Within QSGW with the vertex, Ag2In2Se3S [C2] is found to have an E$_{g}$ (QSGW with vertex corrections) of 1.49 eV and a minimum vertical gap E$_{g}$,dir at the vertex-corrected QSGW level of 1.49 eV.

Mg$_{3}$BN$_{3}$ (magnesium boronitride) [P4/mmm, No. 123] was studied in QSGW with the vertex, where its E$_{g}$ (QSGW with vertex corrections) equals 2.32 eV and its minimum vertical gap E$_{g}$,dir at the vertex-corrected QSGW level equals 2.55 eV.

Within QSGW with the vertex, MgAuF$_{5}$ [P$\bar{1}$, No. 2] is found to have an E$_{g}$ (QSGW with vertex corrections) of 7.54 eV and a minimum vertical gap E$_{g}$,dir at the vertex-corrected QSGW level of 7.61 eV.

Zn$_{3}$BeS$_{4}$ [R3m, No. 160] was studied in QSGW with the vertex, where its E$_{g}$ (QSGW with vertex corrections) equals 4.51 eV and its minimum vertical gap E$_{g}$,dir at the vertex-corrected QSGW level equals 4.51 eV.

Hg2BeTe3 [Cmc21] was studied in QSGW with the vertex, where its E$_{g}$ (QSGW with vertex corrections) equals 1.46 eV and its minimum vertical gap E$_{g}$,dir at the vertex-corrected QSGW level equals 1.46 eV.

CaBi4O9 [Cmc21] was studied in QSGW with the vertex, where its E$_{g}$ (QSGW with vertex corrections) equals 1.60 eV and its minimum vertical gap E$_{g}$,dir at the vertex-corrected QSGW level equals 1.69 eV.

Within QSGW with the vertex, Ga$_{3}$AlN$_{4}$ [Pm, No. 6] is found to have an E$_{g}$ (QSGW with vertex corrections) of 4.48 eV and a minimum vertical gap E$_{g}$,dir at the vertex-corrected QSGW level of 4.48 eV. In experiments on Al0.25Ga0.75N (alloy, amorphous), the optical gap is 4.1 eV (film, from transmission cutoff near 300 nm, UV-visible transmission). In experiments on Ga3AlN4 (alloy, P63mc), the band gap is 3.95 eV (film, 106 nm, 300 K, spectroscopic ellipsometry).

Within QSGW with the vertex, Ga4PbSb2Te [I-42m] is found to have an E$_{g}$ (QSGW with vertex corrections) of 0.47 eV and a minimum vertical gap E$_{g}$,dir at the vertex-corrected QSGW level of 0.47 eV.